Calculated properties

formula, space group, measured, method, remark, calculated band gap [eV]
chalcopyrite CdSnP2, I-42d, band gap 1.17 eV, B3PW91, -, 1.47
PbAg₂S₂, I4₁/amd, -, HSE, -, 1.81
Ca₂FeO₃Br, P4/nmm, -, LDA, not the ground state, 0.00
Y₄O₃, I4/mmm, -, LDA, -, 0.00